First-principles data

With HISS, we obtain for neutral B at an interstitial site (B$_{\mathrm{i}}$) in Zr-Cu compound ZrCu$_3$ (C2/m) (periodic cell with 36 atoms) a D(E) averaged from about 0.4 eV below to about 0.4 eV above E$_F$ of 0.555 states/eV per atom.

Calculations on La substituting for Zr (La$_{\mathrm{Zr}}$) in AlB2-type ZrB$_2$ (1/8 substitution) with DFT (r2SCAN) yield a substitution energy E$_{sub}$ of 4.1 eV.

Calculations on Sn substituting for Cu (Sn$_{\mathrm{Cu}}$) in Pt-Cu compound Pt$_7$Cu (Fm$\bar{3}$m) (1/4 substitution) with PET-OMat-S (machine-learned potential) yield a substitution energy E$_{sub}$ of -0.8 eV.

With mBEEF, we obtain for the (100) face of SnSe (tin selenide) (I4/m) (film 11.4 angstroms in thickness) an ionization potential (IP) of 5.4 eV. Experimentally, SnSe (orthorhombic (GeS-type, Pnma)) has an ionisation energy of 4.92 eV ((100) face, XPS secondary cut-off).

Calculations on a neutral missing Y atom (v$_{\mathrm{Y}}$) in a sheet of YBr$_3$ (yttrium bromide) (32-atom host supercell, Br-rich regime) with r2SCAN+rVV10 (remark: doubtful: it includes the strain energy of another functional's geometry) yield a formation energy E$_f$ of 2.0 eV.

Calculations on Si substituting for Ge (Si$_{\mathrm{Ge}}$) in Ba$_5$Ge$_2$Bi (Fmmm) (1/8 substitution) with DFT-PBEsol yield a substitution energy E$_{sub}$ of 0.4 eV.

Calculations on a neutral Ge-on-Hf antisite in HfGe2 (Cmcm) (30-atom cell) with DFT (r2SCAN) yield a D(E) averaged from about 0.4 eV below to about 0.4 eV above E$_F$ of 0.244 states/eV per atom.

Calculations on HfZrVSe$_6$ (hafnium zirconium vanadium selenide) (R3) with HSE06+D3(BJ) (remark: doubtful: the cells may be in different spin or electronic states, so their differences needn't come from the stated change) yield a max. atomic spin moment m$_s$ of 1.194 Bohr magnetons.

With mBEEF, we obtain for the (110) face of Hf-Ir-Sn compound HfIrSn (F$\bar{4}$3m) (film 6.7 angstroms in thickness) (remark: doubtful: it includes the strain energy of another functional's geometry) a surface energy γ of 1.7 J/m2.

With DFT-PBEsol, we obtain for BaPdCuSb2 (P4/nmm) a frequency of the lowest Γ-point optical mode (negative values denote imaginary frequencies) of 23.24 cm-1.

Calculations on the (110) surface of Ti8N3O2 (C2/m) (15.1 Å film) with DFT (LDA) (remark: doubtful: it includes the strain energy of another functional's geometry) yield a surface energy γ of 2.6 J/m2.

With DFT-PBEsol, we obtain for the Mg-Ag-Zn compound MgAg$_2$Zn$_6$ (C2/m) a D(E) averaged from about 0.4 eV below to about 0.4 eV above E$_F$ of 0.272 states/eV per atom.

Calculations on Pt substituting for vanadium (Pt$_{\mathrm{V}}$) in Mg$_3$V$_2$O$_8$ (magnesium vanadium oxide) (Cmce) (1/4 substitution) with SCAN yield a calculated maximum gap around the Fermi energy of 1.412 eV and a calculated gap between the highest occupied and lowest unoccupied levels of 1.412 eV. As measured, undoped Mg3V2O8 (Cmce) has an optical gap of 3.85 eV (fundamental absorption boundary, optical absorption).

With TM, we obtain for the (0001) face of Au$_2$Sb (gold antimonide) (P6$_3$/mmc) (film 8.6 angstroms in thickness) a surface energy γ of 1.3 J/m2.

Calculations on P substituting for N (P$_{\mathrm{N}}$) (next to 3 Hf and 3 Nb) in HfNbN$_2$ (hafnium niobium nitride) (P$\bar{6}$m2) (1/24 substitution) with DFT (r2SCAN) (remark: doubtful: two programs disagree under PBEsol) yield a substitution energy E$_{sub}$ of 3.6 eV.

With PET-OMat-S (machine-learned potential), we obtain for MnIr2Ga4 (C2/m) a mean atomic volume of 15 Å^3/atom.